Relaxed structures from a DFT study of 2H-MoSe2 (P63/mmc) with Sb on 6.25% of the Se sites (2.0×10²¹ cm⁻³); bulk layered crystal, periodic array of neutral dopants, at the undoped r2SCAN+rVV10 lattice

They can include metastable forms, forms that only their symmetry keeps from distorting, and reference structures, such as a clean host or a free molecule. Many lattices were held, and may come from another functional.

A doped cell (Mo8SbSe15), relaxed in r2SCAN+rVV10 on the undoped crystal's lattice:
{"group": "P3m1", "cell": {"a": 6.611, "c": 13.093}, "sites": [["Mo", "1a", 0, 0, 0.2485], ["Mo", "1b", "1/3", "2/3", 0.7514], ["Mo", "3d", 0.0004, 0.5002, 0.247], ["Mo", "3d", 0.333, 0.1665, 0.7521], ["Sb", "1b", "1/3", "2/3", 0.3985], ["Se", "1a", 0, 0, 0.6249], ["Se", "1a", 0, 0, 0.8788], ["Se", "1b", "1/3", "2/3", 0.122], ["Se", "3d", 0.0004, 0.5002, 0.8786], ["Se", "3d", 0.332, 0.166, 0.1207], ["Se", "3d", 0.3328, 0.1664, 0.3744], ["Se", "3d", 0.5005, 0.001, 0.6254]]}

A doped cell (Mo8SbSe15, net moment 0.7 μB), relaxed in r2SCAN+rVV10 on the undoped crystal's lattice:
{"group": "P3m1", "cell": {"a": 6.611, "c": 13.093}, "sites": [["Mo", "1a", 0, 0, 0.2474], ["Mo", "1b", "1/3", "2/3", 0.7516], ["Mo", "3d", 0.0009, 0.5004, 0.2459], ["Mo", "3d", 0.333, 0.1665, 0.7523], ["Sb", "1b", "1/3", "2/3", 0.3975], ["Se", "1a", 0, 0, 0.6251], ["Se", "1a", 0, 0, 0.8789], ["Se", "1b", "1/3", "2/3", 0.121], ["Se", "3d", 0.0005, 0.5002, 0.8788], ["Se", "3d", 0.3319, 0.166, 0.1199], ["Se", "3d", 0.3329, 0.1665, 0.3733], ["Se", "3d", 0.5005, 0.001, 0.6255]]}
